DFT results

| compound | symmetry | system | method | remark | result | experiment |
|---|---|---|---|---|---|---|
| CdZnSSe | Cm | Tl substituting for Cd (next to 4 Se), under +1.5% of biaxial strain in the (11-20) plane (on the ordered crystal's own axes), 12.5% Tl | DFT (PBEsol) | doubtful: the moment doesn't fit the electron count, so bands are partly filled on this k-mesh | total magnetization of the cell 0.553 μ_B; largest local spin magnetic moment μ_spin 0.083 μ_B | - |
| C8 Rb1 | No. 191 | (10-10) slab, 4.3-Å-thick slab | DFT-LDA | - | electron work function 4.41 eV | - |
| Al1 Ga1 N2 | No. 156 | (11-20) slab, 4.7-Å-thick slab | PBE+D4 | - | ionization potential (IP) 5.44 eV | - |
| otavite (CdCO3) | No. 167 | V_O⁰ center, 30 atoms per supercell, pure elements as reference | DFT (PBEsol) | - | ΔE_f 4.35 eV | - |
| Cu3Sn | P63/mmc | - | BLYP | - | volume per atom 15.8 Å^3/atom | Cu3Sn (Cmcm): volume = 14.29 Å³/atom (293 K, diffraction) |
| GeBiSbTe4 | R3m | sheet, 2 layers | rVV10 | - | cleaving energy 0.52 J/m² | - |
| As1 Cd1 | No. 61 | - | DFT (PBEsol) | - | cell length a 5.969 angstrom; b 7.820 angstrom; unit cell dimension c 8.027 angstrom; volumetric mass density 6.642 g/cm³; average nearest-neighbor distance 2.546 angstrom; shortest nearest-neighbor distance 2.460 angstrom | a = 5.993, b = 7.819, c = 8.011 Å (powder, X-ray diffraction, on the paper's own axes), density = 6.63 g/cm³ (orthorhombic) |
| Hf2ZrS6 | C2/m | sheet, 1 layer | MACE-MPA-0+D3(BJ) (machine-learned potential) | - | formation energy from the elements -1.58 eV atom⁻¹ | - |
| Ge1 Mg4 Sn1 | No. 123 | Sb_Ge center, 1/4 substitution | DFT (PBEsol) | - | cell length a 4.687 angstrom; unit cell dimension c 6.558 angstrom; average distance from the impurity site to the 8 nearest atoms 2.970 angstrom; relative change in volume per atom 2.518 % | - |
| Ge8 S2 Se5 Te1 | No. 6 | - | SCAN | doubtful: it includes the strain energy of another functional's geometry | formation energy from the elements -0.17 eV atom⁻¹ | - |
| Ti2AlN | P63/mmc | - | DFT-LDA | - | DOS within ~0.2 eV of E_F 0.470 states/eV per atom | - |
| As1 Na6 P1 S4 Se4 | No. 1 | - | revTPSS | - | average electron effective mass 0.51 m_0 | - |
| Sc3Y2N5 | I4/mmm | - | DFT (PBE) | - | volume per atom 12.9 Å^3/atom | - |
| O8 Ti3 Zr1 | No. 65 | - | DFT (PBEsol) | - | volume per atom 10.9 Å^3/atom | - |
| VOCl | Pmmn | - | r2SCAN+D3(BJ) | - | volume per atom 16.3 Å^3/atom | volume = 16.44 Å³/atom (diffraction) |
| Al1 As1 In1 Sb1 | No. 160 | Si_As center, 25% Si doping | revTPSS | - | DOS within ~0.4 eV of E_F 0.460 states/eV per atom | - |
| Ag | No. 225 | (110) slab, 10.0-Å-thick slab | SCC-DFTB (tight binding) | - | surface energy per unit area 1.23 J/m² | Ag (Fm-3m): mean surface energy = 1.14 J/m² (crystal-vapour) |
| As1 B2 Sb1 | No. 115 | Ge_Sb center, 1/8 substitution | PBE+D3(BJ) | doubtful: it includes the strain energy of another functional's geometry | substitution energy -0.27 eV | - |
| S1 Se1 W1 | No. 160 | atomically thin sheet, 1 monolayer | DFT (PBE) | - | calculated minimum vertical band gap 1.859 eV | S1 Se1 W1 (alloy, P63/mmc): optical gap = 1.77 eV (1 layer, micro-photoluminescence peak) |
| Co1 Ni3 Si4 | No. 6 | Ge_Si center (site 3 of 4), 1/16 substitution | r2SCAN meta-GGA | - | DOS within ~0.4 eV of E_F 0.272 states/eV per atom | - |
| rock-salt ZrC | No. 225 | (110) slab, 6.6-Å-thick slab | DFT-LDA | - | DOS within ~0.2 eV of E_F 0.267 states/eV per atom | - |
| B2 Rb2 S5 Se1 | No. 4 | - | DFT (PBEsol) | - | volume per atom 23.4 Å^3/atom | - |
| SnGeO4 | I41/a | (001) surface, 8.0 Å film | MS2 | - | ionization potential (IP) 8.07 eV | - |
| MoOSe | P213 | (001) surface, 11.1 Å film | r2SCAN meta-GGA | doubtful: the cells may differ in a second way, such as a distortion that only some of them made, so their differences needn't come from the stated change | surface energy per unit area 0.08 J/m² | - |
| TaNbS2Te2 | - | sheet | HSE06 hybrid DFT | - | calculated bandgap 0.00 eV | - |
| Mo2 S3 Se1 | No. 11 | - | PET-MAD-S 1.6+D3(BJ) (machine-learned potential) | - | volume per atom 18.6 Å^3/atom | - |
| tetragonal zircon BiVO4 | No. 141 | (110) slab, 7.8-Å-thick slab | HSE06 hybrid DFT | - | calculated bandgap 3.46 eV | - |
| wurtzite GaAs | P63mc | (11-20) surface, 8.1 Å film | RPBE | - | CBM depth below vacuum 3.45 eV | GaAs (cubic, F-43m): electron affinity = 4.07 eV |
| SnPtSe4 | P2/m | sheet, 1 layer | DFT-LDA | - | CBM depth below vacuum 4.81 eV | - |
| Cd4 S1 Se3 | No. 160 | Ga_Cd center (site 2 of 4), 1/16 substitution | DFT (PBEsol) | - | calculated largest energy gap near the Fermi level 0.244 eV; calculated electronic gap between occupied and empty levels 0.000 eV | - |
| Al5 Ni2 Pt1 Ru2 | No. 123 | - | DFT (PBEsol) | without LO-TO splitting | maximum zone-center phonon frequency (no LO-TO splitting) 383 1/cm | - |
| Br1 Ge2 N1 | No. 31 | - | rVV10 | - | formation energy from the elements -0.19 eV atom⁻¹ | - |